{"formula": "C15 TiCr2", "xc": "DFT-PBEsol", "volume [Å³ per atom]": 13.0, "observed": "TiCr2 (P63/mmc): volume = 14.05 Å³/atom (diffraction)"}
{"formula": "hexagonal titanium selenide (TiSe)", "sg": "P-6m2, No. 187", "xc": "TM", "volume [Å³ per atom]": 16.8, "observed": "TiSe (P63/mmc): volume = 17.06 Å³/atom (diffraction)"}
{"formula": "CsKCAs2", "sg": "Cm", "case": "1 + 1 superlattice", "xc": "PET-OMAD-S (machine-learned potential)", "volume [Å³ per atom]": 35.3}
{"formula": "tetragonal tantalum titanium silicide (TaTiSi)", "sg": "P4/nbm, No. 125", "case": "2/2 superlattice", "xc": "DFT-PBEsol", "volume [Å³ per atom]": 15.5}
{"formula": "tetragonal HfSc2Cu intermetallic", "sg": "P4/mmm, No. 123", "xc": "DFT-PBEsol", "volume [Å³ per atom]": 19.3}
{"formula": "orthorhombic Y2Si3Ge3", "sg": "Amm2, No. 38", "case": "1/1 superlattice", "xc": "MACE-MPA-0 (machine-learned potential)", "volume [Å³ per atom]": 20.1}
{"formula": "tetragonal MgNbFeCo intermetallic", "sg": "P4/nmm, No. 129", "case": "1/1 superlattice", "xc": "MACE-MPA-0 (machine-learned potential)", "volume [Å³ per atom]": 13.9}
{"formula": "rock-salt GaTe", "sg": "Fm-3m", "xc": "DFT-PBEsol", "volume [Å³ per atom]": 24.4, "observed": "GaTe (C2/m): volume = 29.94 Å³/atom (diffraction)"}